When TiSiO4 [F-43m] is calculated with DFT (PBEsol) (remark: doubtful: it includes the strain energy of another functional's geometry), the ΔH_f is -2.87 eV/atom.

When w-BN [P6_3mc] (under uniaxial strain of +2.4% in the [1-100] direction) is calculated with GFN1-xTB (tight binding), the effective mass of electrons is 1.00 m₀.

When Ta6CN2 [P-31c] is calculated with DFT (r2SCAN), the ΔH_f is -0.94 eV/atom.

When Sc2InGaO6 [P-6m2] is calculated with BLYP, the effective mass of electrons is 0.41 m₀.

When NaGaSi2O6 clinopyroxene is calculated with DFT-LDA, the calculated E_g^dir is 4.041 eV.

When pyrochlore In2Ge2O7 (ε_biax = +1% in the (110) plane) is calculated with PBE+D3(BJ), the effective mass of electrons is 0.18 m₀.

We ran SCAN on chalcopyrite MgSiN2 (remark: doubtful: the differences between the cells may be largely numerical noise or rounding) and found that its effective mass of electrons is 0.42 m₀.

We ran GW (G0W0@PBE) on Ga2Al2P3As [Amm2] (shear strain of +1.8% between the [001] and [010] directions) and found that its calculated band gap is 1.95 eV.

We ran rev-vdW-DF2 on PbCdTe2 [P-6m2] (remark: doubtful) and found that its density of states N(E) averaged over approximately E_F ± 0.2 eV is 0.353 states/eV per atom.

When Cs2Pb2Br3I3 [Pmmm] (under 2 GPa) is calculated with HSE06@PBE, the calculated E_g^dir is 1.220 eV. Measurements on Cs2Pb2Br3I3 (alloy, Pnma) find a band gap of 2.17 eV (film, 295 K, optical absorption).

We ran DFT (PBEsol) on ordered Zr0.8Ti0.2N [R-3m] (ε_biax = +1% in the (0001) plane) and found that its density of states N(E) averaged over approximately E_F ± 0.2 eV is 0.350 states/eV per atom, its E_strain is 3.272 meV per atom and its ⟨σ_∥⟩ (tension positive) is 4.663 GPa.

We ran Stillinger-Weber (force field) on a sheet of ordered Mo0.5W0.5S2 (both in-plane lattice constants changed by +6%) and found that its lowest optical phonon frequency at Γ (imaginary shown as negative) is 133.9 cm^-1.